First-principles data

MgRu2ZnGa2 [#164] was studied in DFT-HSE06 (remark: without LO-TO splitting), where its highest zone-center phonon equals 330 cm-1.
Hf3ZrSn2C2 [#156] was studied in MACE-MPA-0 (machine-learned potential), where its elastic constant C44 equals 106.5 GPa, its Poisson's ratio (Hill average) equals 0.252, its longitudinal speed of sound in a polycrystal equals 5.320 km/s, its transverse speed of sound in a polycrystal equals 3.062 km/s and its elastic Debye temperature equals 389.5 K.
Mg2Hg3STe4 [#160] was studied in DFT-PBEsol (remark: without LO-TO splitting), where its highest zone-center phonon equals 263 cm-1.
Within PBE0, MgPb4Se2S3 [#44] (remark: doubtful: it includes the strain energy of another functional's geometry) is found to have an energy of mixing from MgPb4S5 and MgPb4Se5 in the Immm structure of 6.726 meV/atom.
Ca2AgInSe4 [#121] was studied in DFT-r2SCAN (remark: without LO-TO splitting), where its highest zone-center phonon equals 221 cm-1.
ScAsO3 [#160] was studied in DFT-r2SCAN, where its volume equals 14.5 Å³/atom.
Within DFT-HSE06, Hf3Nb5Ru4 [I4/mmm] (+1% uniaxial strain along [001]) is found to have a density of states within about 0.4 eV of the Fermi level of 0.438 states/eV per atom.
Within DFT-PBEsol, Ni2AuAg3 [#123] is found to have a lowest optical phonon at the zone centre (negative if imaginary) of 59.08 cm⁻¹.
Zr3TiSe8 [#166] was studied in rVV10, where its volume equals 25.9 Å³/atom.
ZrTiSb [#129] was studied in HSE12s, where its volume equals 20.3 Å³/atom.
Within optB86b-vdW, Ge4S2SeTe [#8] is found to have a hole mass (harmonic mean over directions) of 0.367 m_e.
Within LMBJ, K2MgZnAs2 [#115] (remark: doubtful) is found to have a hole mass (harmonic mean over directions) of 0.650 m_e.
Within DFT-PBEsol, PbCd2S3 [#44] (remark: without LO-TO splitting) is found to have a highest zone-center phonon of 285 cm-1.
PdSi2 [#140] was studied in DFT-PBEsol (remark: without LO-TO splitting), where its highest zone-center phonon equals 388 cm-1.
wurtzite zinc telluride was studied in DFT (LDA), where its volume equals 27.0 Å³/atom. When it is measured, the volume is 27.59 Å³/atom (diffraction).
PbZrP2O8 [#164] was studied in DFT-PBEsol, where its shear modulus (Hill average) equals 34.32 GPa, its Young's modulus (Hill average) equals 89.95 GPa, its elastic constant C11 equals 157.3 GPa, its elastic constant C12 equals 95.95 GPa and its elastic constant C13 equals 39.33 GPa.
TiAsTe [#12] was studied in DFT-r2SCAN, where its density of states within about 0.4 eV of the Fermi level equals 0.225 states/eV per atom.
Sr4RuN4 [#15] was studied in AM05, where its density of states within about 0.4 eV of the Fermi level equals 0.469 states/eV per atom.
Within SevenNet-0 (machine-learned potential), Ba2V2Se2OF2 [#139] (+0.75% axial strain in the [100] direction) (remark: not the ground state) is found to have an energy relative to the unstrained cell of 0.231 meV/atom and a uniaxial stress, positive in tension of 0.476 GPa.
SrGa2H2 [#164] was studied in DFT (LDA), where its volume equals 14.4 Å³/atom. As measured, SrGa2H2 (P-3m1) has a volume of 15.71 Å³/atom (diffraction).
Y4Au3Li [#123] was studied in DFT-HSE06, where its density of states within about 0.2 eV of the Fermi level equals 0.472 states/eV per atom.
Within DFT-r2SCAN, Be2CdSe3 [#9] is found to have a hole mass (harmonic mean over directions) of 0.459 m_e and a highest zone-centre vibration of the computed cell of 507.9 cm⁻¹.
TiPdAu2 [#59] was studied in EAM (force field), where its volume equals 16.9 Å³/atom.
CdLa3O [Pm-3m] (+2% uniaxial strain along [110]) was studied in DFT-HSE06, where its energy relative to the unstrained cell equals 3.128 meV/atom and its uniaxial stress, positive in tension equals 1.875 GPa.